1. BaSiF$_6$ (Fm-3m), (110) facet, film thickness 15.1 Å: HSE06 surface formation energy 0.50 J/m^2
2. NbWMo14 (P4/mmm): PBEsol N(E) within ~0.4 eV of E$_F$ 0.599 states/eV per atom
3. CoFeTaTi (F-43m), neutral vacant Ta site, relative to the pure elements, supercell of 32 atoms: optB88-vdW (remark: doubtful: it includes the strain energy of another functional's geometry) formation energy E$_f$ 2.03 eV
4. Au$_5$Pd$_6$Fe (Cmmm), (010) facet, film thickness 17.9 Å: HSE06 calculated VBM–CBM gap 0.00 eV
5. Ni$_2$YMgSi$_2$ (P-3m1), (11-20) facet, film thickness 4.0 Å: HSE06 calculated VBM–CBM gap 0.00 eV
6. BiSb5Se2Te7 (P3m1): HISS calculated largest energy gap near the Fermi level 0.588 eV, calculated HOMO-LUMO energy gap ΔE$_{HL}$ 0.588 eV
7. Hf2Zr2NbS10 (P-3m1), neutral Hf vacancy, 45-atom cell: r2SCAN+D3(BJ) (remark: doubtful: the cells may differ in a second way, such as a distortion that only some of them made, so their differences needn't come from the stated change) N(E) within ~0.4 eV of E$_F$ 0.120 states/eV per atom
8. AlZn$_2$Ba$_2$ (C2/m): HSE06 calculated VBM–CBM gap 0.00 eV
9. Pd$_3$Te$_2$ (R32), (0001) facet, film thickness 5.3 Å: r2SCAN+rVV10 workfunction 4.63 eV
10. Pt$_3$V$_2$ (I4/mmm): PBEsol (remark: without LO-TO splitting) highest Γ-point phonon frequency 309 cm-1
11. MoTa$_7$ (R-3m), (11-20) facet, film thickness 4.6 Å: PBEsol (remark: doubtful) N(E) within ~0.2 eV of E$_F$ 1.332 states/eV per atom
12. orthorhombic NaBF$_4$, (100) facet, film thickness 3.4 Å: LDA electron affinity 1.85 eV
13. Ca$_{11}$Sr (P4/mmm), Ba at the Ca position (site 3 of 5), 1 of 22 replaced: PBEsol substitutional energy 0.15 eV
14. MoP, (110)-oriented slab, around 8 Å in thickness: r²SCAN N(E) within ~0.2 eV of E$_F$ 0.743 states/eV per atom
15. Cu$_2$Ni (P-3m1), (0001) facet, film thickness 18.4 Å: HSE06 calculated VBM–CBM gap 0.00 eV
16. Co$_2$RhRb$_2$S$_4$ (Fmmm), (110) facet, film thickness 4.9 Å: HISS electron affinity 2.25 eV
17. CsRbNa2SeS (Imm2): r²SCAN CBM effective mass 0.28 m_e
18. UTi2O6 (C2/m): MACE-MPA-0 (machine-learned potential) volume 12.8 Å³ per atom; vs measured: volume = 12.45 Å³/atom (diffraction)
19. Cr$_4$GeSe$_8$ (F-43m), neutral Se self-interstitial, 26-atom simulation cell: LDA N(E) within ~0.4 eV of E$_F$ 0.336 states/eV per atom, spin polarisation of the electronic states near the Fermi level 59.84 %, cell spin magnetic moment 21.63 Bohr magnetons, max. atomic spin moment m$_s$ 3.224 Bohr magnetons
20. Li2MgIn (Fm-3m), (110) surface, 9.4 Å film: PBEsol workfunction 3.66 eV
21. Ge$_2$Bi$_2$S$_2$Te$_3$ (R3m): optB86b-vdW calculated largest energy gap near the Fermi level 0.452 eV, calculated HOMO-LUMO energy gap ΔE$_{HL}$ 0.452 eV
22. Ni$_3$Pt$_2$Co$_2$ (R3m), (11-20) facet, film thickness 6.5 Å: r²SCAN calculated VBM–CBM gap 0.00 eV
23. Ni$_6$SiSb (P4/mmm): PBEsol N(E) within ~0.4 eV of E$_F$ 0.633 states/eV per atom
24. Al4N2PAs (P3m1), (11-20) surface, 5.3 Å film: LDA electron affinity 4.01 eV
25. Mn4AlSnC2 (P-6m2), (11-20) surface, 5.9 Å film: PBEsol (remark: not the ground state) average nearest-neighbor distance ⟨d$_{NN}$⟩ 2.077 Å, film thickness (nucleus to nucleus) 5.308 Å, shortest nearest-neighbor distance 1.861 Å
26. Al$_8$Pt$_5$Ru$_3$ (Pm-3m): LAK index of refraction at 193 nm 2.444, optical extinction coefficient at a wavelength of 193 nm 1.383
27. Pt2GeBi (Pbcm): SG4 (remark: doubtful: it includes the strain energy of another functional's geometry) formation energy -0.35 eV atom⁻¹
28. LiVSi2O6 (C2/c), (001) surface, 9.9 Å film: HISS (remark: doubtful: this k-mesh is coarse for a metal) electron affinity 3.89 eV
29. Mg3PtAu2 (P4/mmm), (101) surface, 9.1 Å film: BEEF-vdW workfunction 4.01 eV
30. NiCs$_2$Cl$_5$ (I4mm), (100) facet, film thickness 10.8 Å: PBEsol surface formation energy 0.13 J/m^2
31. IrCa$_3$Ba (R-3m): r2SCAN+SOC N(E) within ~0.4 eV of E$_F$ 0.722 states/eV per atom
32. InMo$_4$GeC$_2$ (P-6m2), (11-20) facet, film thickness 4.7 Å: r²SCAN average nearest-neighbor distance ⟨d$_{NN}$⟩ 2.211 Å, film thickness (nucleus to nucleus) 3.389 Å, shortest nearest-neighbor distance 1.996 Å